Computed values

Task: estimate the r2SCAN result for Sn2AuP [R-3m].
Answer: volume 22.1 Å³/atom

Q: What does r2SCAN+rVV10 give for tricadmium silicate [P4/nmm]?
A: The volume is 12.8 Å³/atom.

Task: estimate the optB86b-vdW result for 1T-SiTe2 [P-3m1].
Answer: volume 27.7 Å³/atom

Task: estimate the r2SCAN+U result for VMnCuO4 [Cmcm].
Answer: volume 11.6 Å³/atom
Measurements on it find a volume of 11.67 Å³/atom (293 K, diffraction).

Q: What does r2SCAN give for lithium metal [Fm-3m] (no spin)?
A: The volume is 21.0 Å³/atom.
Experiment gives Li (Fm-3m) a volume of 21.35 Å³/atom (diffraction).

Q: What does r2SCAN+rVV10 give for pyrochlore gadolinium hafnate?
A: The volume is 13.2 Å³/atom.

Task: estimate the r2SCAN result for cesium pentatitanate [C2/m].
Answer: volume 15.7 Å³/atom

Task: estimate the r2SCAN result for Pd6Ca2Sb [C2/m].
Answer: volume 19.1 Å³/atom

Q: What does HSE06 give for Ba2ErBiO6 [C2/m]?
A: The volume is 15.5 Å³/atom.

Task: estimate the r2SCAN result for Rh6CaSi4 [P-6m2].
Answer: volume 14.4 Å³/atom

Q: What does PBEsol give for Sm3SbO7 [Cmcm]?
A: The volume is 13.9 Å³/atom.

Q: What does r2SCAN give for wurtz-stannite MgCu2SiS4?
A: The volume is 18.6 Å³/atom.
In the lab, it shows a volume of 18.83 Å³/atom (293 K, diffraction).

Task: estimate the r2SCANh result for In2CuPSe2 [I-4m2].
Answer: volume 24.9 Å³/atom

Q: What does r2SCAN give for CuGeAsTe [Pca21]?
A: The volume is 24.3 Å³/atom.

Q: What does r2SCAN+U give for CrSiF6 [P-1]?
A: The volume is 11.7 Å³/atom.

Q: What does B3LYP give for Mg26SnSe27 [Fm-3m]?
A: The volume is 21.4 Å³/atom.

Q: What does r2SCAN give for Al2Ni8Sc2H [C2] (no spin)?
A: The volume is 12.2 Å³/atom.

Task: estimate the r2SCAN+rVV10 result for RhIn24As7Se48 [P1].
Answer: volume 27.2 Å³/atom

Q: What does r2SCAN+rVV10 give for Bi2Sr [C2/m]?
A: The volume is 36.9 Å³/atom.

Task: estimate the r2SCAN result for SrAu11Ga [C2/m].
Answer: volume 19.2 Å³/atom

Q: What does r2SCAN+rVV10 give for wurtzite MgS [P63mc]?
A: The volume is 22.4 Å³/atom.
In experiments on MgS (Fm-3m), the volume is 17.61 Å³/atom (diffraction).

Task: estimate the r2SCAN result for Al48Ge11SiO96 [C2/m].
Answer: volume 9.8 Å³/atom

Task: estimate the r2SCAN result for Ga3Zn3Sc2 [Pmmm].
Answer: volume 16.5 Å³/atom

Q: What does HSE06 give for AgCuZnGeS4 [I-4]?
A: The volume is 20.3 Å³/atom.